First-principles data

## VS2 (P4_2/mnm, no. 136)
DFT (r2SCAN) results
cell volume per atom: 17 Å³/atom

## Ta2Nb3Au (Cmmm)
DFT-PBEsol results
formation energy per atom: -0.1 eV per atom

## Ti2Ir6B (Fm-3m, no. 225)
DFT (r2SCAN) results
formation energy per atom: -0.8 eV per atom

## PbCuPt2O6 (Cmmm, no. 65)
mTASK results
net spin moment: 0.1 μB per atom

## CoGe (P6_3/mmc, no. 194)
DFT-PBEsol results
remark: doubtful
avg. Fermi velocity v_F: 4.847 10⁵ m/s

## Li2O (Pnma), -1.5% biaxial strain in the (100) plane
hybrid DFT (HSE06) results
calculated bandgap energy: 7.9 eV
lab value: unstrained Li2O (Fm-3m): band gap 8.0 eV

## C3H9In (P4_2/n, no. 86), 3 GPa
mTASK results
remark: doubtful
hole conductivity effective mass (directional harmonic mean): 1.446 m₀

## Na3CrH6 (C2/m, no. 12)
DFT (r2SCAN) results
average electron effective mass: 0.82 m₀

## Cu3AsS2Se2 (Fmm2, no. 42), biaxial ε_∥ = +2.4%, (100) plane
CHGNet 0.3.0 (machine-learned potential) results
energy relative to the unstrained structure: 2.180 meV/atom
average of the two in-plane principal stresses (tension taken as positive): 0.758 GPa

## Pb2H3Br (P-3m1, no. 164)
DFT (LDA) results
calculated bandgap energy: 0.0 eV

## RbGeCl3 (R-3, no. 148)
evGW0@r²SCAN results
calculated lowest direct band-gap energy E_dir: 7.027 eV
lab value: RbGeCl3 (P21/m): optical gap 3.9 eV (powder, UV-visible absorption edge)

## Sn3HfSSe7 (Cm), +1% uniaxial strain along [010], other dimensions held
hybrid DFT (HSE06) results
calculated lowest direct band-gap energy E_dir: 0.999 eV